First-principles data

DFT (PBE) predicts that orthorhombic V4TmGeSi (Pnnm, orthorhombic) has a unit-cell parameter a of 6.979 Å, a lattice constant b of 15.37 Å and a c lattice constant of 4.261 Å.
SevenNet-l3i5 (machine-learned potential) predicts that tetragonal Ni3Co3Fe2 (P4mm, tetragonal) has a formation enthalpy of -0.05 eV/atom.
r2SCAN meta-GGA gives hexagonal In2CdGeO6 (P-6m2, hexagonal) a cell volume per atom of 13.1 Å3/atom.
EAM (force field) gives rhombohedral Au3Pt4 (R3m, rhombohedral) a softest optical mode frequency at q = 0 (negative if unstable) of 21.04 cm-1.
PET-OMat-S+D3(BJ) (machine-learned potential) predicts that Li8HfO6 (R-3) (remark: without LO-TO splitting) has a highest Γ-point phonon frequency of 703 cm-1.
DFT (PBE) gives alpha-bismuth ferrite (-0.5% biaxial strain in the (0001) plane) (remark: doubtful) a hole effective mass mh* harmonically averaged over directions of 3.202 m0.
revTPSS gives HfMoO5 (Pmn21) (at 2 GPa) a calculated energy band gap of 0.80 eV.
DFT-LDA gives Cu3Au-type InLa3 a c44 of 25.95 GPa, a Poisson's ratio (Hill) of 0.304, a longitudinal wave velocity of the polycrystalline aggregate of 3.174 km/s, a S-wave velocity of the polycrystalline material of 1.683 km/s and an elastic Debye temperature θD of 179.2 K.
r2SCAN+rVV10 predicts that α-calcium fluoride (remark: without LO-TO splitting) has a highest Γ-point phonon frequency of 334 cm-1. In experiments on it, the highest zone-centre phonon is 320 cm⁻¹ (fluorite, Raman spectroscopy).
PET-OMAD-S (machine-learned potential) gives MoPt2-type Ni2V (+2% uniaxial strain along [100]) a strain energy Es of 2.663 meV atom⁻¹ and a longitudinal stress in uniaxial tension (+) or compression (−) of 3.565 GPa.
PET-OMat-S (machine-learned potential) gives rhombohedral In5Sb3Bi2 (R3m, rhombohedral) a cell volume per atom of 38.0 Å3/atom.
DFT (PBE) gives CdHgZn2Te4 (Cm) a calculated Eg^dir of 0.304 eV.